Computed values

r2SCAN gives Gd<sub>2</sub>Ru<sub>3</sub>Ir [P6<sub>3</sub>/mmc] a mean atomic volume of 17.9 Å^3/atom. r2SCAN predicts that Nb<sub>3</sub>Pd [Cmmm] has a mean atomic volume of 17.1 Å^3/atom. r2SCAN+rVV10 predicts that ZrCl<sub>3</sub> (zirconium trichloride) [P-1] has a mean atomic volume of 24.8 Å^3/atom. Experimentally, ZrCl3 (C2/m) has a volume of 40.84 Å³/atom (diffraction). PBE predicts that RbSnI<sub>3</sub> (rubidium tin iodide) [Pnma] has a mean atomic volume of 44.9 Å^3/atom. Measurements on it find a volume of 41.84 Å³/atom (diffraction). r2SCAN+rVV10 predicts that CaBiO<sub>2</sub>Cl [I4mm] has a mean atomic volume of 18.2 Å^3/atom. PBE gives CsFeRuAs2 [P4/nmm] a mean atomic volume of 24.3 Å^3/atom. r2SCAN predicts that Pd<sub>4</sub>Pt<sub>3</sub>Cu<sub>4</sub> [Immm] has a mean atomic volume of 13.9 Å^3/atom. r2SCAN gives Cs<sub>2</sub>WNF<sub>5</sub> [I4mm] a mean atomic volume of 22.0 Å^3/atom. r2SCAN gives beta-lutetium pyrosilicate a mean atomic volume of 12.5 Å^3/atom. Measurements on Lu2Si2O7 (C2/m) find a volume of 12.51 Å³/atom (293 K, diffraction). r2SCAN predicts that RaOs2O6 [P-31m] has a mean atomic volume of 15.8 Å^3/atom. r2SCAN gives PbICl [Pnma] a mean atomic volume of 32.6 Å^3/atom. r2SCANh predicts that cubic perovskite BZO has a mean atomic volume of 14.8 Å^3/atom. When BaZrO3 (Pm-3m) is measured, the volume is 14.73 Å³/atom (diffraction). r2SCAN+U+rVV10 predicts that LiNbO3-type manganese(II) titanate has a mean atomic volume of 10.7 Å^3/atom. In experiments on MnTiO3 (R-3), the volume is 10.89 Å³/atom (diffraction). r2SCAN gives KPt<sub>4</sub>Si<sub>3</sub> [P4/mmm] a mean atomic volume of 17.0 Å^3/atom. r2SCAN+rVV10 predicts that Eu2FeO4 [I4/mmm] has a mean atomic volume of 12.6 Å^3/atom. r2SCAN predicts that Cs<sub>2</sub>LiScSb<sub>2</sub> [P-4m2] has a mean atomic volume of 36.6 Å^3/atom. r2SCAN gives MgZr<sub>2</sub>Co<sub>2</sub>Si<sub>3</sub> [Cmcm] a mean atomic volume of 15.3 Å^3/atom. r2SCAN predicts that Cs<sub>3</sub>Au<sub>2</sub>F<sub>9</sub> [C2/m] has a mean atomic volume of 20.4 Å^3/atom. r2SCAN+rVV10 gives LiZnPS<sub>4</sub> (lithium zinc thiophosphate) [P-42c] a mean atomic volume of 20.6 Å^3/atom. When LiZnPS4 (I-4) is measured, the volume is 20.96 Å³/atom (diffraction). PBE+U gives Sr<sub>2</sub>CrOsO<sub>6</sub> [R-3] a mean atomic volume of 12.2 Å^3/atom. r2SCAN+D4 predicts that SCl4 [P-1] has a mean atomic volume of 29.1 Å^3/atom. r2SCAN+rVV10 predicts that BiAs3Te6 [R-3m] has a mean atomic volume of 30.0 Å^3/atom. r2SCAN gives double perovskite Sr<sub>2</sub>GdSbO<sub>6</sub> a mean atomic volume of 14.3 Å^3/atom. r2SCAN predicts that Cu<sub>3</sub>MnO<sub>4</sub> [Pnnm] has a mean atomic volume of 11.0 Å^3/atom. r2SCAN+D4 gives SiIF5 [Cm] a mean atomic volume of 18.8 Å^3/atom. HSE06 gives NbNF2 [P4mm] a mean atomic volume of 17.1 Å^3/atom. r2SCAN gives Li<sub>2</sub>HfN<sub>2</sub> [P-3m1] a mean atomic volume of 9.9 Å^3/atom. r2SCAN+U predicts that Mn4Fe6O13 [I-43m] has a mean atomic volume of 14.2 Å^3/atom. r2SCAN+U predicts that Mn<sub>2</sub>HF<sub>3</sub> [Amm2] has a mean atomic volume of 12.3 Å^3/atom. r2SCAN predicts that Na2MnSnS4 [I-4] has a mean atomic volume of 25.4 Å^3/atom. r2SCAN+rVV10 predicts that Rb2CdO2 [Pbcn] has a mean atomic volume of 20.7 Å^3/atom. optB86b-vdW gives YTi<sub>3</sub>Pt [P4/nmm] a mean atomic volume of 19.1 Å^3/atom.